Crystal & Symmetry & System & Functional & Atomic volume [Å³/atom] & measured \\
\hline
SrCaAs2 & P-6m2 & - & DFT-LDA & 26.8 & - \\
BeCu2Br4 & I-42m & - & BEEF-vdW & 25.5 & - \\
Rb₂SeBr₄ & I4/mmm, #139 & ε_biax = +2% in the (110) plane & SG4 & 39.7 & - \\
Sc2InN3 & P-3m1 & - & LAK & 12.1 & - \\
Ba₃SrSn₂S₈ & C2, #5 & - & DFT (PBEsol) & 28.5 & - \\
Mg₂HfZr₇Zn₂ & I4mm, #107 & uniaxial strain ∥ [001]: +3% & MS1 & 21.8 & - \\
Ag5Al & P4/mmm & +1.5% uniaxial strain along [100] & DFT (r2SCAN) & 17.0 & - \\
ZrTiMo₂Si₂ & P4mm, #99 & - & r2SCAN-L & 16.4 & - \\
Ge3Si2C & P3m1 & +0.5% biaxial strain in the (10-10) plane & SevenNet-0 (machine-learned potential) & 18.1 & - \\
MoIrCuAl3 & P2/m & - & SevenNet-0 (machine-learned potential) & 17.0 & - \\
Au3Cu & Pm-3m & -2% biaxial strain in the (110) plane & PET-MAD-S 1.6 (machine-learned potential) & 16.1 & unstrained Au3Cu (Pm-3m): volume = 17.07 Å³/atom (diffraction) \\
La2GeMoO8 & I-4 & +2.4% biaxial strain in the (001) plane & DFT (PBEsol) & 13.7 & - \\
Mg2La2Au2Si3Ge & C2 & - & DFT (PBEsol) & 19.7 & - \\
CaLaAu₄ & Imm2, #44 & - & DFT (r2SCAN) & 23.2 & - \\
ordered InP₀.₂Sb₀.₈ & R3m, #160 & ε_biax = -3% in the (0001) plane & BLYP & 35.5 & - \\
K₂Ca₂BiAs & P4mm, #99 & ε_biax = +1.5% in the (001) plane & DFT-LDA & 35.0 & - \\
Tl₄SbPBi₂ & I-4, #82 & - & MACE-MPA-0 (machine-learned potential) & 37.0 & - \\
MgZnGeS4 & I-4 & - & optB88-vdW & 22.0 & - \\
Lu4Te5S & Pm & - & DFT (PBEsol) & 30.7 & - \\
BaPt₄Cd & F-43m, #216 & ε_biax = -1% in the (001) plane & hybrid DFT (HSE06) & 19.3 & - \\
YZrCu₂Ga₂ & P-6m2, #187 & - & DFT-LDA & 17.0 & - \\
PdPt₇Si₄ & I-42m, #121 & - & DFT (PBEsol) & 15.3 & - \\
Ti₃CuAl₂ & P4/mmm, #123 & - & MACE-MPA-0 (machine-learned potential) & 15.6 & - \\
PtSe₂I₆ & P-1, #2 & - & PET-OMat-S+D3(BJ) (machine-learned potential) & 34.9 & - \\